DFT (LDA) run on ScCu₄Au (F4̄3m) finished: density of states within about 0.2 eV of the Fermi level = 0.561 states/eV per atom
DFT-r2SCAN run on WMnAl (I4mm), fixed CrMnAl cell finished: density of states within about 0.2 eV of the Fermi level = 0.388 states/eV per atom, mean Fermi velocity = 3.949 10⁵ m/s
OFR2 run on Ba₂CaAl (P4/mmm), fixed Sr₂CaAl cell finished: density of states within about 0.2 eV of the Fermi level = 0.837 states/eV per atom
HSE06+D3(BJ) run on V2PtS4Se2 (C2/m) finished: density of states within about 0.2 eV of the Fermi level = 0.206 states/eV per atom, spin polarisation near the Fermi level = 39.66 %, largest spin moment on one atom = 1.301 μB
MS-B86bl run on Hf₂SnN MAX phase (P6₃/mmc) finished: density of states within about 0.2 eV of the Fermi level = 0.371 states/eV per atom
TM run on MnRu₂Sb (Fm3̄m) finished: density of states within about 0.2 eV of the Fermi level = 0.650 states/eV per atom, mean Fermi velocity = 2.834 10⁵ m/s, spin polarisation near the Fermi level = 94.36 %, largest spin moment on one atom = 3.499 μB; vs experiment: ordered moment = 4.4 μB (for Mn, neutron diffraction)
PBEsol+SOC run on CoNi₃Cu₂ (P2/m) finished: density of states within about 0.2 eV of the Fermi level = 1.116 states/eV per atom, largest spin moment on one atom = 1.661 μB, largest orbital moment on one atom, in size = 0.085 μB
HISS run on TaAlCu₄ (F4̄3m) finished: density of states within about 0.2 eV of the Fermi level = 0.695 states/eV per atom
DFT-r2SCAN run on YPdAl₅ (P4/mmm), fixed YNiAl₅ cell finished: density of states within about 0.2 eV of the Fermi level = 0.269 states/eV per atom
DFT-PBEsol run on Pd₄PtAg₄ (I4/mmm), under uniaxial strain of -2% in the [001] direction finished: density of states within about 0.2 eV of the Fermi level = 0.512 states/eV per atom, energy relative to the unstrained cell = 1.334 meV/atom, uniaxial stress, positive in tension = -1.434 GPa
DFT-PBEsol run on MgHf₄InN₂ (P6̄m2), fixed MgTi₄InN₂ cell finished: density of states within about 0.2 eV of the Fermi level = 0.402 states/eV per atom
DFT-PBEsol run on TaNb₃Mo₄ (Pmmm) (remark: doubtful) finished: density of states within about 0.2 eV of the Fermi level = 0.603 states/eV per atom
DFT-r2SCAN run on PdNi₂Al (P4/mmm) finished: density of states within about 0.2 eV of the Fermi level = 0.607 states/eV per atom, mean Fermi velocity = 3.235 10⁵ m/s, spin polarisation near the Fermi level = -65.18 %, largest spin moment on one atom = 0.448 μB
r²SCAN+SOC run on LaTaGe (P4/nmm) finished: density of states within about 0.2 eV of the Fermi level = 0.660 states/eV per atom
HISS run on LaRh₂Si₂N (I4/mmm), biaxially strained by +3% in the (100) plane finished: density of states within about 0.2 eV of the Fermi level = 0.267 states/eV per atom, energy relative to the unstrained cell = 25.71 meV/atom, mean in-plane stress, positive in tension = 8.388 GPa
DFT-HSE06 run on ZrNb₃CN₃ (Amm2) finished: density of states within about 0.2 eV of the Fermi level = 0.232 states/eV per atom